compound	space group	theory	remark	calculated energy band gap [eV]	expt.
FeTlAs	P4/nmm	r2SCAN+rVV10	-	0.0	-
orthorhombic GdOBr	No. 59	GGA-PBE	-	2.8	-
monoclinic CaLa2ZrO6	No. 14	r²SCAN	-	4.8	-
monoclinic Li3Fe2O5	No. 12	r2SCAN+U	-	0.5	-
orthorhombic BiCuSeCl2	No. 62	r2SCAN+rVV10	-	0.9	band gap 1.33 eV (powder, 300 K, diffuse reflectance)
rhombohedral Cs4CdBiP	No. 160	GGA-PBE	-	0.5	-
TiO2-II	-	r²SCAN	-	3.0	TiO2 (Pbcn): band gap 3.18 eV (powder, nanostructure, valence-loss EELS and UV-VIS diffuse reflectance)
monoclinic ordered NI0.5Br0.5O3	No. 5	HSE	-	3.6	-
tetragonal CsLiZnTe2	No. 119	HSEsol	-	2.4	-
orthorhombic La2NCl3	No. 72	r2SCANh	-	4.5	-
hexagonal CsLu2AuO4	No. 187	HSE	-	3.1	-
monoclinic Cs2CuTaS4	No. 5	HSE	-	3.2	-
tetragonal LiZn2AlS4	No. 121	G0W0 with spin-orbit coupling	-	4.7	-
AgSrTeF	P4/nmm	HSE	-	2.3	-
hexagonal BAs	No. 186	r²SCAN	-	1.5	BAs (zincblende, F-43m): band gap 1.82 eV
cubic ZnWO4	No. 216	GGA-PBE	-	5.1	-
orthorhombic PmO(NO3)	No. 59	rev-vdW-DF2	4f levels left out	2.4	-
orthorhombic CuGaSe2	No. 21	HSE	-	1.2	CuGaSe2 (chalcopyrite, I-42d): band gap 1.7 eV (298 K)
orthorhombic NaBeN	No. 62	HSE	-	2.9	-
rhombohedral KYO2	No. 166	HSE	-	5.6	-
monoclinic PtPS	No. 15	HSE	-	2.6	-
Ta3MoCN3	Pmm2	r2SCAN+rVV10	-	0.0	-
monoclinic Pb2PtI6	No. 14	HSE	-	2.2	-
cubic DyNbRh6	No. 225	r²SCAN	4f levels left out	0.0	-
cubic KTl2BiF6	No. 225	HSE	-	4.4	-
orthorhombic CdZn2Se3	No. 36	evGW0	-	2.5	-
tetragonal Mn4SiTe2	No. 139	r2SCAN+rVV10	-	0.5	-
SiB2O5	I-4	r²SCAN	-	6.9	-
orthorhombic Li2Ag2GeS4	No. 68	r²SCAN	-	2.4	-
K2NiF4-type Sr2HfO4	-	r2SCAN+rVV10	-	4.3	-
tetragonal SmPdGa3	No. 107	GGA-PBE	4f levels left out	0.0	-
tetragonal Cs2Ag2MnTe4	No. 119	r2SCAN+rVV10	-	0.0	-